DFT results

CuAgZr4 (P4/mmm); MACE-MPA-0 (machine-learned potential); C44: 60.59 GPa; ν_H: 0.337; polycrystalline longitudinal elastic wave velocity v_l: 4.634 km/s; v_t (polycrystal): 2.300 km/s; elastic-constant Debye temperature T_D: 280.6 K
SnNi2Cu (P4/mmm); vdW-DF-cx; electronic density of states near the Fermi level (within about 0.4 eV): 0.512 states/eV per atom
Cs3ClBr2 (P-3m1); DD-r2SCANH; calculated band gap: 7.46 eV
Pb3O4 (Pbam), (100) in-plane biaxial strain of -1.5%; DFT (r2SCAN) (remark: without LO-TO splitting); highest optical phonon frequency at Γ: 527 cm⁻¹ [lab value: unstrained Pb3O4 (minium, P42/mbc): highest zone-centre phonon 548 cm⁻¹ (powder, 295 K, micro-Raman)]
Ru4C2SSe (P-6m2); PBEsol+DMFT; largest persistent d-electron local moment in the paramagnet: 0.125 μB; largest equal-time local magnetic moment of any d shell: 1.568 μB; m*/m_band: 1.195
GaBiAg2Te4 (I-4); DFT (PBEsol); C44: -0.50 GPa
WTa2SiC4 (P3m1), (0001) in-plane biaxial strain of +1.6%; HSEsol; electronic density of states near the Fermi level (within about 0.2 eV): 0.388 states/eV per atom; energy difference ΔE with respect to the unstrained lattice: 6.659 meV per atom; mean in-plane stress (negative in compression): 5.241 GPa
Al2CuNiRu (I4mm), uniaxial strain ∥ [110]: +2.4%; DFT (r2SCAN); lattice parameter along the a axis: 2.996 Å; lattice parameter c: 13.98 Å; ρ_calc: 7.340 g/cm3; average nearest-neighbor distance: 2.503 Å; distance from nickel to the closest atom in its first coordination shell: 2.481 Å; longest Ni–X distance (X = first-shell neighbor): 2.996 Å
Ni2CuGa3 (P-3m1); RPA@r2SCAN; ΔH_f: -0.29 eV atom⁻¹
Cu6Mg2B (Fm-3m); DFT (r2SCAN); resistivity ρ at 300 K: 26.6 μΩ cm
Ga2CoNb (P4/mmm), uniaxial [100] strain of -3%, laterally clamped; SCAN+rVV10; magnetization M: 0.16 μB per atom
Hf2SnSSe5 (P3m1), +2.4% uniaxial strain along [11-20]; PET-OMAD-S+D3(BJ) (machine-learned potential); energy difference ΔE with respect to the unstrained lattice: 4.090 meV per atom; uniaxial stress (tension positive): 2.381 GPa
AlZr4B7 (P-6m2); DFT (PBEsol); electronic density of states near the Fermi level (within about 0.4 eV): 0.117 states/eV per atom; G_Hill: 195.2 GPa; VRH-averaged elastic modulus E: 451.2 GPa; highest Γ-point phonon frequency of the simulation cell: 790.4 cm⁻¹; ν_H: 0.155; polycrystalline longitudinal elastic wave velocity v_l: 9.017 km/s
W3V2 (R-3m); MACE-MPA-0 (machine-learned potential); G_Hill: 98.22 GPa; VRH-averaged elastic modulus E: 266.0 GPa; C11: 423.3 GPa; C12: 233.7 GPa; C13: 248.8 GPa; C33: 424.4 GPa
chalcopyrite CuGaTe2 (I-42d), -3% uniaxial strain along [110]; MACE-MPA-0+D3(BJ) (machine-learned potential); lowest zone-center optical phonon frequency (negative if imaginary): 55.63 cm⁻¹
GeSi5C5Sn (P3m1), under 10 GPa pressure; hybrid DFT (HSE06); calculated band gap: 0.00 eV